Simulation summary

Crystal & Space group & Functional & Remark & Result & lab value \\
\hline
GaCrVO$_6$ & P4$_2$nm & r2SCAN+U & - & hole mass (in the ab plane) 1.3 m_e; hole mass (along c) 3.7 m_e & - \\
Cs$_4$CaSn$_3$Se$_9$ & R3 & r2SCAN+rVV10 & - & mean Bader basin volume (Cs) 38.2 Å³; mean Bader basin volume (Ca) 14.5 Å³; mean Bader basin volume (Sn) 21.1 Å³; mean Bader basin volume (Se) 38.3 Å³ & - \\
UCoGa & P$\bar{6}$2m & r2SCAN & - & sizes of spin moments (with spin-orbit coupling, U) 1.63 μB; net spin moment (with spin-orbit coupling) 1.48 μB per formula unit & - \\
KIn2F8 & C2/m & r2SCAN & - & mean electron mass 2.70 electron masses & - \\
Ta4FeGa & P4/mcc & r2SCAN & - & mean Bader charge (Ta) 0.61 e; mean Bader charge (Fe) -1.30 e; mean Bader charge (Ga) -1.13 e & - \\
SmFeB4 & Pbam & r2SCAN & - & interband ε2 (0.5 eV) 22; interband ε2 (0.75 eV) 38; interband ε2 (1 eV) 28; interband ε2 (1.25 eV) 24; interband ε2 (1.5 eV) 20; interband ε2 (2 eV) 16 & - \\
tetragonal indium monotelluride & - & r2SCAN+rVV10 & - & bulk modulus 25 GPa & bulk modulus = 28.7 GPa (high-pressure diffraction) \\
Rb$_2$MoO$_2$F$_4$ & Ama2 & r2SCAN & - & nearest neighbours (Mo–O) 1.72 Å; nearest neighbours (Mo–F) 1.90 Å; nearest neighbours (Rb–F) 2.80 Å & - \\
Na$_5$Tm$_4$Si$_4$O$_{16}$F & I$\bar{4}$ & r2SCAN & 4f levels left out & gap slope with pressure 59.5 meV/GPa; theoretical gap slope with log volume -7.44 eV; theoretical least direct gap slope with log volume -7.65 eV; hydrostatic bulk modulus 125 GPa & - \\
CuClF & Pmmn & r2SCAN+U+rVV10 & - & field gradient Vzz (Cu) -19.9 ×10²¹ V/m²; field gradient's asymmetry (Cu) 0.09; quadrupole coupling size (Cu) 106 MHz; highest NQR line (Cu) 52.9 MHz; field gradient Vzz (Cl) -14.2 ×10²¹ V/m²; field gradient's asymmetry (Cl) 0.28 & - \\
Ba$_5$Ga$_2$Al$_3$Ge & P$\bar{6}$m2 & r2SCAN & - & permittivity at 633 nm (ε1) 3.3; permittivity at 633 nm (ε2) 20 & - \\
DyMn$_6$Ge$_6$ & P6/mmm & r2SCAN & - & bulk modulus 134 GPa & - \\
Rh2VSn & I4/mmm & r2SCAN & - & interband ε2 (0.5 eV) 105; interband ε2 (0.75 eV) 50; interband ε2 (1 eV) 31; interband ε2 (1.25 eV) 26; interband ε2 (1.5 eV) 28; interband ε2 (2 eV) 18 & - \\
C$_{12}$H$_{12}$CuN$_{10}$O$_6$ & P$\bar{1}$ & r2SCAN+rVV10 & - & site moments (Cu) 0.64 μB & - \\
NbFe$_4$Au & F$\bar{4}$3m & r2SCAN + spin-orbit coupling & - & spin magnetisation 1.23 T & - \\
CaZrPt & P4/nmm & r2SCAN & - & elastic constant (C11) 125 GPa; elastic constant (C12) 47.7 GPa; elastic constant (C13) 50.6 GPa; elastic constant (C33) 98.3 GPa; elastic constant (C44) 19.5 GPa; elastic constant (C66) 29.1 GPa & - \\